Task: estimate the SevenNet-0 (machine-learned potential) result for tetragonal Ti₂CoCu (P4/mmm, no. 123).
Answer: mean atomic volume 13.7 Å³ per atom

Task: estimate the PET-OMat-S (machine-learned potential) result for tetragonal ThPd₄Al₈ (I4/mmm, no. 139).
Answer: mean atomic volume 16.7 Å³ per atom

Task: estimate the PET-OMAD-S (machine-learned potential) result for Mg4GeSiO8 (P3m1).
Answer: mean atomic volume 10.8 Å³ per atom

Task: estimate the Stillinger-Weber (force field) result for Hg2STe (P3m1) (-2% biaxial strain in the (0001) plane).
Answer: mean atomic volume 28.4 Å³ per atom

Task: estimate the DFT (PBEsol) result for rock-salt zirconium(III) nitride (-1.6% [110] uniaxial strain).
Answer: mean atomic volume 11.7 Å³ per atom
Experiment gives unstrained ZrN (Fm-3m) a volume of 11.99 Å³/atom (diffraction).

Q: What does PET-OMat-S (machine-learned potential) give for cubic Rb₂ScAgBr₆ (Fm-3m, no. 225)?
A: The mean atomic volume is 33.8 Å³ per atom.

Q: What does SevenNet-l3i5 (machine-learned potential) give for CoNi2Pd (P2/m)?
A: The mean atomic volume is 12.2 Å³ per atom.

Q: What does CHGNet 0.3.0 (machine-learned potential) give for cubic stannic sulfide (Fd-3m, no. 227) (+0.5% isotropic strain within the (001) plane)?
A: The mean atomic volume is 24.9 Å³ per atom.

Task: estimate the PBE+D3(BJ) result for trigonal Mo₂V₂S₇Te (P3m1, no. 156) (-2% isotropic strain within the (0001) plane).
Answer: mean atomic volume 17.0 Å³ per atom

Q: What does SevenNet-l3i5 (machine-learned potential) give for trigonal AlBiO₄ (P3₂21, no. 154)?
A: The mean atomic volume is 16.4 Å³ per atom.

Task: estimate the rVV10 result for GeBi2S2Te2 (R3m) (at 0.5 GPa).
Answer: mean atomic volume 28.6 Å³ per atom

Q: What does DFT (r2SCAN) give for tetragonal AgLi (P4/mmm, no. 123)?
A: The mean atomic volume is 15.6 Å³ per atom.
As measured, AgLi (Pm-3m) has a volume of 15.90 Å³/atom (diffraction).

Q: What does MACE-MPA-0 (machine-learned potential) give for rhombohedral CdZnTi₂O₆ (R3, no. 146)?
A: The mean atomic volume is 11.4 Å³ per atom.

Task: estimate the PET-OMAD-S (machine-learned potential) result for hexagonal niobium(III) nitride (P6₃mc, no. 186).
Answer: mean atomic volume 12.8 Å³ per atom
As measured, NbN (Fm-3m) has a volume of 10.50 Å³/atom (diffraction).

Q: What does DFT (r2SCAN) give for tetragonal Ba₂ZrTiO₆ (P4mm, no. 99) (remark: doubtful)?
A: The mean atomic volume is 13.8 Å³ per atom.

Q: What does MACE-MPA-0 (machine-learned potential) give for orthorhombic CaCl2 (Pnnm) (-2% biaxial strain in the (100) plane)?
A: The mean atomic volume is 28.8 Å³ per atom.
Experiment gives unstrained CaCl2 (Pnnm) a volume of 28.09 Å³/atom (diffraction).

Task: estimate the PET-MAD-S 1.6 (machine-learned potential) result for orthorhombic RuPdZn₂ (Pmm2, no. 25) (-0.5% isotropic strain within the (010) plane).
Answer: mean atomic volume 13.8 Å³ per atom

Q: What does PBE+D3(BJ) give for cubic La₃AlC (Pm-3m, no. 221)?
A: The mean atomic volume is 27.7 Å³ per atom.

Task: estimate the DFT (PBE) result for B2 CdAu (Pm-3m).
Answer: mean atomic volume 19.5 Å³ per atom
Measurements on it find a volume of 18.30 Å³/atom (diffraction).

Q: What does MACE-MPA-0 (machine-learned potential) give for hexagonal Mg₂Ni (P6₂22, no. 180)?
A: The mean atomic volume is 17.3 Å³ per atom.
When it is measured, the volume is 17.17 Å³/atom (diffraction).

Task: estimate the PBE+D3(BJ) result for InTe (C2/m) (-1.5% biaxial strain in the (001) plane).
Answer: mean atomic volume 30.5 Å³ per atom
In experiments on unstrained InTe (Fm-3m), the volume is 29.22 Å³/atom (diffraction).

Task: estimate the PET-MAD-S 1.6+D3(BJ) (machine-learned potential) result for antifluorite magnesium methanide.
Answer: mean atomic volume 13.1 Å³ per atom

Task: estimate the PBE+D3(BJ) result for NbWS3Se (P3m1) (-1.6% biaxial strain in the (0001) plane).
Answer: mean atomic volume 18.0 Å³ per atom

Q: What does MACE-MPA-0 (machine-learned potential) give for YTaO4 (Cmmm) (at 7.5 GPa)?
A: The mean atomic volume is 13.0 Å³ per atom.
In experiments on YTaO4 (P2/c) at ambient pressure, the volume is 12.21 Å³/atom (diffraction).

Task: estimate the DFT (PBEsol) result for monoclinic FeNiO₂ (C2/m, no. 12).
Answer: mean atomic volume 9.1 Å³ per atom

Task: estimate the DFT (r2SCAN) result for CsCl-type TlBr (Pm-3m).
Answer: mean atomic volume 31.9 Å³ per atom
In experiments on TlBr (Pm-3m), the volume is 31.52 Å³/atom (diffraction).

Task: estimate the SevenNet-l3i5+D3(BJ) (machine-learned potential) result for rutile SnO2 (P42/mnm) (-1% uniaxial strain along [001]).
Answer: mean atomic volume 12.4 Å³ per atom
Experimentally, unstrained SnO2 (P42/mnm) has a volume of 11.97 Å³/atom (diffraction).

Task: estimate the EAM (force field) result for rhombohedral Fe₃Pb₂ (R-3m, no. 166).
Answer: mean atomic volume 18.6 Å³ per atom

Task: estimate the DFT (PBE) result for hexagonal Ca₂Hg₂CTe (P-6, no. 174).
Answer: mean atomic volume 24.6 Å³ per atom

Q: What does optB88-vdW give for trigonal GaAlAsSb (P3m1, no. 156) (+2% isotropic strain within the (0001) plane)?
A: The mean atomic volume is 27.8 Å³ per atom.

Q: What does DFT (PBE) give for tetragonal AuMnSb (I-4m2, no. 119)?
A: The mean atomic volume is 22.2 Å³ per atom.
Experimentally, AuMnSb (F-43m) has a volume of 21.58 Å³/atom (diffraction).

Q: What does PBE+D3(BJ) give for hexagonal WMoSe₂Te₂ (P-6m2, no. 187) (-1.2% isotropic strain within the (0001) plane)?
A: The mean atomic volume is 21.4 Å³ per atom.